First-principles data

Compound & Space group & System & Functional & Remark & Result & measured \\
\hline
yttrium gallium aluminum nitride (YGa$_{2}$Al$_{3}$N$_{6}$) & No. 156 & - & DFT (PBE) & - & volume 12.2 Å³ per atom & - \\
WGeSi & I4mm & +1.5% biaxial strain in the (001) plane & DFT (PBE) & - & cell parameter a 3.335 Å; c lattice constant 8.034 Å; density ρ 10.58 g/cm³; average distance from each atom to its closest neighbor 2.639 Å; shortest bond length from W to its first coordination sphere 2.665 Å; longest W–X distance (X = first-shell neighbor) 2.742 Å & - \\
Ga$_{2}$Al$_{2}$NP$_{3}$ & No. 6 & - & DFT (PBE) & - & volume 17.9 Å³ per atom & - \\
AlCoO3 & Pm-3m & - & DFT (PBEsol) & - & calculated E$_{g}$ 0.00 eV & - \\
lithium niobium sulfide (LiNbS$_{3}$) & No. 161 & +1% (0001) biaxial strain & DFT (PBE) & - & calculated E$_{g}$ 0.85 eV & - \\
YScTa2O8 & P2 & +1% biaxial strain in the (001) plane & SevenNet-0 (machine-learned potential) & - & energy difference ΔE with respect to the unstrained lattice 1.848 meV per atom; average in-plane stress (tensile positive) 2.328 GPa & - \\
orthorhombic perovskite barium titanium oxide & - & under biaxial strain of +2% in the (010) plane, other dimensions fixed & rigid-ion Morse (force field) & doubtful & energy difference ΔE with respect to the unstrained lattice 12.09 meV per atom; average in-plane stress (tensile positive) 7.186 GPa & - \\
cadmium zinc oxide (CdZn$_{3}$O$_{4}$) & No. 156 & - & DFT (PBEsol) & - & volume 12.8 Å³ per atom & - \\
In$_{2}$O$_{3}$ (indium sesquioxide) & No. 12 & - & HSE06@PBE & - & calculated minimum direct energy gap 2.491 eV & In2O3 (Ia-3): band gap = 2.6 eV \\
wurtzite gallium(III) antimonide & No. 186 & - & PBE+D3(BJ) & without LO-TO splitting & highest optical phonon frequency at Γ 225 1/cm & GaSb (zinc blende, F-43m): highest zone-centre phonon = 225.6 cm⁻¹ (Raman scattering) \\
ScGe$_{2}$SbS$_{5}$ & No. 156 & - & RPBE & doubtful: it includes the strain energy of another functional's geometry & ΔH$_{f}$ -0.58 eV per atom & - \\
intermetallic CoCu & No. 65 & - & WC & doubtful: it includes the strain energy of another functional's geometry & ΔH$_{f}$ 0.20 eV per atom & - \\
SnSiGe8C2 & Cm & +0.8% biaxial strain in the (010) plane & DFT (PBEsol) & - & cell parameter a 20.05 Å; unit cell dimension b 3.779 Å; c lattice constant 6.632 Å; density ρ 5.265 g/cm³; average distance from each atom to its closest neighbor 2.216 Å; shortest bond length from Si to its first coordination sphere 1.896 Å & - \\
intermetallic TaMnNiAl & No. 216 & at the lattice parameters of TaMnIrAl & WC & - & net spin moment 0.00 μB/atom & - \\
K2TaSbO6 & Fm-3m & - & MACE-MPA-0 (machine-learned potential) & without LO-TO splitting & highest optical phonon frequency at Γ 810 1/cm & - \\
SrBaHfSnO$_{6}$ & No. 123 & - & MACE-MPA-0 (machine-learned potential) & - & incompressibility 146 GPa & - \\
VSeTe & - & 2D form & MS2 & doubtful & ionization energy 5.56 eV & - \\
magnesium tin titanium oxide (Mg$_{2}$SnTiO$_{6}$) & No. 99 & - & DFT (PBE) & - & calculated minimum direct energy gap 2.633 eV & - \\
niobium tungsten oxide (NbWO$_{5}$) & No. 26 & - & DFT (PBEsol) & - & volume 17.4 Å³ per atom & - \\
MoTe$_{2}$ (molybdenum(IV) telluride) & - & 2D form, -0.5% equibiaxial in-plane strain & HSE06 hybrid DFT & - & ionization energy 5.20 eV & - \\
MgS (magnesium sulphide) & No. 216 & - & DFT-LDA & - & VRH shear modulus G 17.46 GPa; VRH-averaged elastic modulus E 47.63 GPa; C11 70.92 GPa; C12 52.13 GPa; C44 26.41 GPa & - \\
orthorhombic ZnSnN2 & Pna21 & - & PET-OMAD-S (machine-learned potential) & - & volume 13.4 Å³ per atom & - \\
Ni4Al2BiSb & Pm & +0.5% uniaxial strain along [001] & AM05 & - & near-Fermi-level density of states (DOS, window half-width ≈ 0.2 eV) 0.484 states/eV per atom; energy difference ΔE with respect to the unstrained lattice 0.100 meV per atom; uniaxial normal stress (compression negative) 0.378 GPa & - \\
hafnium tantalum carbide (HfTa$_{2}$C$_{3}$) & No. 139 & - & MACE-MPA-0 (machine-learned potential) & - & volume 11.6 Å³ per atom & - \\